First-principles data

* ordered AgAlSe0.5S1.5 [C2]: HSE06 minimum optical phonon frequency ω_min at the Γ point (imaginary modes negative) 36.92 1/cm
* gadolinium scandium oxide (Gd3ScO) [Pm-3m], at 1.5 GPa: WC (remark: not the ground state) magnetic moment per atom 4.31 μB/atom
* zinc cadmium telluride (ZnCd2Te3) [Cmc2_1]: AM05 E_form -0.41 eV per atom
* Hf3Se5Te3W [P3m1]: r2SCAN+rVV10 V/N 25.8 Å³ per atom
* calcium lead oxide (Ca2Pb3O8) [C2/m]: r2SCAN shortest bond length from Ca to its first coordination sphere 2.322 Å, maximum distance from Ca to its first-shell neighbors 2.498 Å
* Sr3Lu2Ag2O5Se2 [I4/mmm]: SevenNet-l3i5 (machine-learned potential) E_form -2.39 eV per atom
* YTi2Co2 [Fmmm]: PBEsol lattice parameter a 5.784 Å, lattice parameter b 5.791 Å, c-axis lattice parameter 9.741 Å, density 6.158 g/cm^3, average nearest-neighbor distance 2.495 Å, average distance between Y and its 16 nearest neighbours 3.143 Å
* cesium thallium indium oxide (Cs3Tl2InO6) [C2/m]: PBEsol K0 83 GPa
* silver mercury gallium sulfide (AgHg2GaS4) [I-42m], +1% biaxial strain in the (001) plane: PET-OMat-S (machine-learned potential) (remark: without LO-TO splitting) highest optical phonon frequency at Γ 308 1/cm
* intermetallic Ca2Rh3Ni [R-3m], +2% uniaxial strain along [1-100]: PET-OMat-S (machine-learned potential) strain energy per atom 3.033 meV atom⁻¹, stress along the uniaxial loading direction (positive for tension) 2.802 GPa
* Ca3WO6 (tricalcium tungstate) [P2_1/c], -1.2% biaxial strain in the (100) plane: r2SCAN (remark: without LO-TO splitting) highest optical phonon frequency at Γ 822 1/cm [experiment: unstrained Ca3WO6 (P21/c): highest zone-centre phonon = 811 cm⁻¹ (powder, Raman)]
* NbNi6Al [P-6m2]: r2SCAN density 8.520 g/cm^3, average nearest-neighbor distance 2.480 Å, lattice parameter a 5.070 Å, c-axis lattice parameter 4.133 Å, mean Al-site bond distance (CN = 12) 2.543 Å
* ordered In0.6Al0.4P [I-4m2]: LDA E_form -0.36 eV per atom
* ordered W0.5Mo0.5N [Amm2]: PBEsol V/N 10.0 Å³ per atom
* N2SeSr4 [Cmcm], on the lattice of Ca4N2Se: PBEsol computed VBM–CBM gap 0.58 eV
* strontium platinum phosphide (SrPtP) [P-6m2]: r2SCAN E_form -1.25 eV per atom